Simulation summary

| Compound | Space group | System | Theory | Remark | Result | measured |
|---|---|---|---|---|---|---|
| Sb3Al2N5 | I-4m2 | - | DFT (r2SCAN) | doubtful: two programs disagree under PBEsol | E_f -0.1 eV atom⁻¹ | - |
| AlGa2InAs4 | Pmm2 | +2.4% biaxial strain in (100), no Poisson relaxation | DFT (PBEsol) | - | energy difference ΔE with respect to the unstrained lattice 13.15 meV atom⁻¹; average in-plane stress (tensile positive) 3.464 GPa | - |
| HfSe2 (hafnium(IV) selenide) | R-3m | +3% biaxial strain parallel to (0001) | r2SCAN+D3(BJ) | - | energy difference ΔE with respect to the unstrained lattice 19.39 meV atom⁻¹; average in-plane stress (tensile positive) 3.898 GPa | - |
| YPt4In | F-43m | - | hybrid DFT (HSE06) | - | frequency of the lowest Γ-point optical mode (negative values denote imaginary frequencies) -39.28 cm⁻¹ | - |
| Ti3VRh2Pt2 | Fmmm | - | DFT (r2SCAN) | not the ground state; doubtful | mean bond length at the Ti site for 12-fold coordination 2.750 angstrom | - |
| AlIn4Sb5 | R3m | - | DFT (PBEsol) | doubtful: two programs disagree under PBEsol | lattice thermal conductivity in the c direction at room temperature 7.368 W/mK | - |
| cubic antiperovskite Mg3NSb | - | 5 GPa | hybrid DFT (HSE06) | - | computed band gap Eg 1.5 eV | Mg3NSb (Pm-3m): smallest direct gap 1.3 eV (film, 295 K, optical absorption onset) |
| Mo2STe3 | P-3m1 | -3% biaxial strain in (0001), no Poisson relaxation | r2SCAN+rVV10 | - | energy difference ΔE with respect to the unstrained lattice 26.20 meV atom⁻¹; average in-plane stress (tensile positive) -6.327 GPa | - |